DFT results

Formula & Space group & System & Method & Result & observed \\
\hline
γ-Ca2SiO4 & Pnma, #62 & - & DFT-PBEsol & mean atomic volume 13.6 Å^3/atom & volume = 13.72 Å³/atom (diffraction) \\
2H-Si0.5Ge0.5 & - & +2% [1-100] uniaxial strain & DFT-r2SCAN & lowest optical-branch frequency at the BZ center (negative for an imaginary mode) 75.82 cm^-1 & - \\